According to DFT-PBE, the (11-20) surface of CdHgTe2 (space group P3m1) (9.2 Å film) has an ionization potential of 5.13 eV.
According to DFT-PBEsol, the (010) surface plane of Pt4GeSi (space group C2/m, no. 12) (6.0 Å film) has a work function of 4.94 eV.
At the DFT (LDA) level, the (010) surface of In2AlAs2Sb (space group Imm2) (6.5 Å film) (remark: doubtful: it includes the strain energy of another functional's geometry) shows a surface energy of 0.71 J/m².
At the DFT-r2SCAN level, Ca3P2O8 (space group R-3m) shows a CBM effective mass of 1.47 m_e.
Experiment gives bulk Sc2O3 (Ia-3) a band gap of 6.3 eV. According to DFT-HSE06, the (100) surface of Sc2O3 (space group C2/m) (22.5 Å film) has a calculated smallest direct gap of 5.539 eV.
At the DFT-PBEsol level, a V_{O}^0 center in rutile-type RuO2 (24-atom cell, Ru-rich) shows a defect formation energy of 2.22 eV.
At the RPBE level, a neutral Al-on-Ga antisite in ScInAlGaO6 (space group R3) (40-atom cell, from the pure elements) (remark: doubtful: it includes the strain energy of another functional's geometry) shows a defect formation energy of -2.87 eV.
According to DFT (LDA), a sheet of rhombohedral Bi2Se3 (space group R-3m) (3 layers) has an ionization potential of 5.82 eV.
At the PBE0+D3(BJ)-ATM level, a V_{Ca}^0 center in Ti2CaSrO6 (space group I-42m, no. 121) (40-atom cell) (remark: doubtful) shows a net spin magnetisation per cell of 2 μ_B.
In the lab, CdSe (P63mc) shows a volume of 28.05 Å³/atom (diffraction). According to PET-MAD-S 1.6 (machine-learned potential), zinc-blende CdSe (space group F-43m) has a cell volume per atom of 28.9 Å³ per atom.
According to DFT (LDA), the (110) surface plane of InCuAuCo (space group F-43m, no. 216) (6.4 Å film) has a surface energy of 1.44 J/m².
According to HSE06@PBE, the (110) surface plane of beta-SiC (9.3 Å film, hydrogen-capped) has an EA of 2.71 eV.
According to DFT-PBE, a (100) slab of Ni3Fe2 (about 7 Å thick ({211} on the underlying cubic axes), with Pt for the outermost Fe) has a density of states N(E) averaged over approximately EF ± 0.2 eV of 1.102 states/eV per atom, a spin polarization near the Fermi level of -56.42 % and a largest on-site spin moment of 2.703 μ_B.
According to DFT-PBE, Cs2SnCl2I4 (space group I4/mmm) has a highest Γ-point phonon frequency of the simulation cell of 252.6 cm-1.
At the DFT (LDA) level, the (11-20) surface of SnGe2 (space group P-3m1) (4.3 Å film, hydrogen-capped) shows an EA of 3.24 eV.
According to DFT-PBEsol, Ti2Zr4WHfN8 (space group I4/mmm, no. 139) has a calculated Eg of 0.00 eV.